DFT results

Formula; Symmetry; System; Theory; Calculated band gap [eV]; observed
Ge4S2SeTe; #6; -; GW (G0W0 from PBE); 1.0; -
AgAl; #187; -1% (0001) biaxial strain; DFT (PBE); 0.0; -
AlBAsSb; R3m; +0.75% biaxial strain in the (0001) plane; r2SCAN meta-GGA; 0.0; -
Mo2SSe3; #164; -1.6% (0001) biaxial strain; PBE+D3(BJ); 0.4; -
LaCuS2; P21/c; -2% uniaxial strain along [010]; DFT (PBEsol); 1.3; -
Ba2ZrSnO6; #225; +1% (001) biaxial strain; GLLB-SC; 6.1; unstrained BaZr0.5Sn0.5O3 (alloy, Pm-3m): band gap 4.2 eV (UV-vis diffuse reflectance at room temperature)
CaZrO3; #99; -; GW (G0W0 from PBE); 4.9; -
Ca2TiZrO6; P4/mmm; -; r2SCANh; 3.7; -
Ga3SeS2; C2/m; +0.8% biaxial strain in the (010) plane; r2SCAN+rVV10; 1.7; -
NaGaF4; #119; -; revPBE; 4.4; -
Mn3NiN; #115; -; rSCAN; 0.0; -
BSb; F-43m; -; GW (G0W0 from PBE); 1.2; -
Sn2PtS4Se2; -; 2D sheet, biaxially strained in plane by +1.6%; DFT (PBE); 1.5; -
NiAs-type MgSe; -; -; WC; 2.3; MgSe (zincblende, F-43m): band gap 4.0 eV
MoAlGe; #153; +1.2% (0001) biaxial strain; DFT (PBEsol); 0.0; -
Ba2FeNbO6; #38; spin polarization neglected; r2SCAN meta-GGA; 0.0; -